Simulation summary

W3Mo5N8 (space group P3m1), at 6 GPa | DFT-PBEsol | V/N 9.7 Å^3/atom
rock-salt BaTe (space group Fm-3m) | DFT (LDA) | V/N 41.1 Å^3/atom [experiment: volume 42.62 Å³/atom (diffraction)]
orthorhombic BN (space group Fmm2), -2.4% [100] uniaxial strain | rVV10 | V/N 9.0 Å^3/atom [experiment: unstrained BN (F-43m): volume 5.91 Å³/atom (diffraction)]
orthorhombic NbMo2 (space group Fmmm) | AM05 | V/N 16.0 Å^3/atom